Computed values

Formula & Symmetry & System & Theory & Remark & Result & expt. \\
\hline
cubic zinc telluride (ZnTe) & #205 & - & r2SCAN+rVV10 & - & E_form -0.43 eV atom⁻¹ & ZnTe (F-43m): formation enthalpy = -30 kcal/mol, or -0.65 eV/atom (298 K) \\
Pd5AgAu3In & P4/mmm & - & r2SCAN & - & V/N 16.4 Å3/atom & - \\
HfZr7Si10Se2 & Amm2 & - & r2SCAN, for its lowest face & - & surface energy γ 0.26 J/m^2; workfunction ϕ 4.92 eV & - \\
tetragonal HfHg & #123 & - & r2SCAN & - & net magnetization 0.00 μB/atom & - \\
monoclinic NiRh₂Bi₆ & #14 & (102) surface, NSP calculation & r2SCAN & - & E_vac − EF 4.39 eV & - \\
orthorhombic BiInF₈ & #65 & - & HSE06+D3 & - & theoretical band gap 3.09 eV & - \\
triclinic UB₆O₁₂ & #2 & - & r2SCAN & - & incompressibility 37 GPa & - \\
CoIr3 & Pm-3m & - & r2SCAN & - & mass density 19.49 g cm⁻³; energy above the convex hull of competing phases 42 meV per atom; cohesive energy per atom 6.48 eV atom⁻¹; density of states at the Fermi level 0.90 per eV per atom & - \\
monoclinic MnFe₃As₄ & #6 & - & r2SCAN & - & V/N 14.7 Å3/atom & - \\
hexagonal Ti₁₆N₁₇ & #187 & (0001) surface & learned potential, on a structure that it relaxed and DFT didn't & - & MLIP adsorption energy of H (MLIP-relaxed structure, no DFT relaxation) -1.37 eV & - \\
Sm4RhSn4 & C2/m & - & r2SCAN & - & incompressibility 76 GPa & - \\
monoclinic BiAs₃O₆ & #7 & - & r2SCAN & - & incompressibility 19 GPa & - \\
orthorhombic GdAl & #57 & (121) surface & r2SCAN & - & E_vac − EF 3.16 eV & - \\
tetragonal palladium(II) selenide (PdSe) & #135 & - & r2SCAN & - & mass density 7.66 g cm⁻³; energy above the convex hull of competing phases -22 meV per atom; cohesive energy per atom 3.70 eV atom⁻¹ & PdSe (P42/m): density = 7.8 g/cm³ \\
tetragonal PtCuAl₄ & #123 & (201) surface & r2SCAN & - & surface energy σ 1.49 J/m^2 & - \\
monoclinic VBO₄ & #15 & - & r2SCAN & - & theoretical band gap 3.15 eV & - \\
AgScHfSe2S2 & P4122 & (110) surface, slab: large & the study of adsorption in HSE06 (starting from r2SCAN's structures) & - & adsorption energy E_ads of CO calculated with the HSE06 hybrid functional -0.63 eV & - \\
monoclinic Hf₆Ge₇Se₇ & #13 & - & r2SCAN+rVV10 & - & net magnetization 0.00 μB/atom & - \\
monoclinic La₂MgMoO₆ & #14 & - & r2SCAN+U & - & net magnetization 0.00 μB/atom & - \\
Ca2AlTaO6 & R3 & (01-12) surface & r2SCAN & - & surface energy σ 1.22 J/m^2 & - \\
rhombohedral Mg₂P₂Se₆ & #148 & - & HSE06 & - & theoretical lowest direct bandgap 3.01 eV; theoretical SOC-corrected band gap 2.99 eV & - \\
hexagonal Sc₃Hf₂Sn₃ & #193 & pH: 7 & a Pourbaix diagram (r2SCAN, with tabulated energies of ions and oxides) & - & Pourbaix decomposition energy at pH 7 and 0 V 3.30 eV atom⁻¹; dissolved plus gaseous atom fraction on an O- and H-free basis (pH = 7, E = 0 V) 0.00 %; volume of oxygen-bearing solid decomposition products relative to the original volume at 0 V and pH 7 1.5 & - \\
Hf4Ti2C2N3 & C2/m & - & PBEsol & - & net magnetization 0.00 μB/atom & - \\
monoclinic KZnH₃ & #15 & - & HSE06 & - & theoretical lowest direct bandgap 5.39 eV & - \\
tetragonal Sr₃Ga₂O₆ & #139 & - & HSE06 & - & V/N 13.6 Å3/atom & - \\
trigonal Cs₂Sc₄S₅ & #164 & - & r2SCAN+rVV10 & the magnetic order is undecided & net magnetization 0.05 μB/atom & - \\
Li2BaBi4O12 & C2/m & - & HSE06 & - & theoretical lowest direct bandgap 2.81 eV; theoretical SOC-corrected band gap 2.70 eV & - \\
tetragonal VCr₂ & #139 & (114) surface & r2SCAN & - & E_vac − EF 3.80 eV & - \\
triclinic CuMn₇Si₁₆O₄₀ & #1 & - & r2SCAN+U & - & incompressibility 141 GPa & - \\
Rb2Cu2TeS & Pmmn & - & HSE06 & - & theoretical band gap 2.55 eV & - \\
rhombohedral BiInSe₃ & #160 & - & r2SCAN+rVV10 & - & V/N 27.2 Å3/atom & - \\
monoclinic Bi₄CrWO₁₂ & #5 & - & r2SCAN+U & - & net magnetization 0.00 μB/atom & - \\